Calculated properties

Al3GaInP5 (space group No. 44), biaxial ε∥ = -1.2%, (010) plane | GFN1-xTB (tight binding) | volume per atom: 22.2 Å3/atom
Cd3Hg2Te5 (space group No. 160), biaxial ε∥ = -1%, (100) plane | DFT-PBE | volume per atom: 36.1 Å3/atom
face-centered cubic Ir, 10 GPa | DFT-PBE | volume per atom: 14.0 Å3/atom [experiment: Ir (Fm-3m) at ambient pressure: volume 14.15 Å³/atom (diffraction)]
Hf2S6Sn (space group No. 164) | PBE+D3(BJ) | volume per atom: 21.9 Å3/atom
natrite (CNa2O3) | PBE+D3 | volume per atom: 11.5 Å3/atom [experiment: volume 11.56 Å³/atom (295 K, diffraction)]
Bi4Se3 (space group No. 166) | PET-OMAD-S (machine-learned potential) | volume per atom: 29.6 Å3/atom [experiment: volume 30.08 Å³/atom (diffraction)]
ZrNbO4 (space group P21) | DFT (LDA) | volume per atom: 10.9 Å3/atom
AuInMnNi (space group No. 129) | PET-OMat-S (machine-learned potential) | volume per atom: 16.2 Å3/atom
Al2CaO6Sr (space group No. 123), uniaxial strain ∥ [001]: -0.75% | DFT-PBE | volume per atom: 10.9 Å3/atom
C2K2Pd (space group No. 164) | DFT-PBE | volume per atom: 24.8 Å3/atom
O2Si (space group No. 181), biaxial ε∥ = +1.6%, (0001) plane | Vashishta (force field) | volume per atom: 13.6 Å3/atom [experiment: unstrained O2Si (P6222): volume 13.23 Å³/atom (diffraction)]
Ag3Au7Bi3Sn2 (space group No. 156) | PET-OMat-S (machine-learned potential) | volume per atom: 23.7 Å3/atom
GaLu3O6 (space group No. 146) | MACE-MPA-0 (machine-learned potential) | volume per atom: 12.7 Å3/atom
Nb2AsP (space group Cc) | DFT-PBEsol | volume per atom: 16.3 Å3/atom
diamond-cubic Ge (space group Fd-3m), at 3 GPa | DFT-PBE | volume per atom: 22.8 Å3/atom [experiment: Ge (Fd-3m) at ambient pressure: volume 22.64 Å³/atom (298 K, diffraction)]
O3TlV (space group No. 57) | DFT (r2SCAN) | volume per atom: 16.7 Å3/atom